DFT results

- Na2ZrSe3 in #2: PBEsol average volume per atom 23.5 A^3/atom [lab value: Na2ZrSe3 (C2/m): volume = 23.81 Å³/atom (diffraction)]
- monoclinic HfO2 in P21/c, F substituting for O (4-fold site), 1 in 16: r2SCAN a 5.121 Å, cell length b 5.158 Å, c-axis lattice parameter 5.316 Å, average nearest-neighbor distance at the 4-coordinate dopant site 2.284 Å, lattice volume change on a per-atom basis 1.157 %
- ordered W0.75Mo0.25Si2 in #71: PBEsol N(E) within ~0.4 eV of E_F 0.132 states/eV per atom
- BeGeAs2 in R3m, (11-20) surface, 5.7 Å film: PBE+rVV10L (remark: doubtful: it includes the strain energy of another functional's geometry) specific surface energy 0.88 J m⁻²
- Ge2Sn3SiN8 in C2: LDA (remark: doubtful) hole effective mass (harmonic mean over directions) 1.427 mₑ
- CaZn2Sb2, (10-11) thin film, thickness ≈ 14 Å, Mg substituted for the outermost Zn: PBE theoretical lowest direct band-gap energy E_dir 0.468 eV
- ordered In0.5Ga0.5N in #26, (010) slab, 17.7 Å thin film: HSE06@PBE ionization energy 5.87 eV
- chalcopyrite AgGaTe2, substitutional Pb impurity at the Ag site (Pb_{Ag}), 1 in every 8 substituted: PBE (remark: doubtful: it includes the strain energy of another functional's geometry) ΔE_sub 0.99 eV
- ordered KCl0.5Br0.5 in #166, (11-20) slab, 6.8 Å thin film: PBEsol theoretical band-gap energy 3.90 eV
- ordered GaSe0.5S0.5 in #31, (100) slab, 5.6 Å thin film: HSE06@PBE theoretical lowest direct band-gap energy E_dir 0.984 eV
- ordered Mg0.75Zn0.25O in #12, (010) slab, 4.5 Å thin film: PBEsol+D3(BJ) EA 3.29 eV
- YScAs2 in #123, (110) slab, 8.4 Å thin film: PBE theoretical band-gap energy 0.00 eV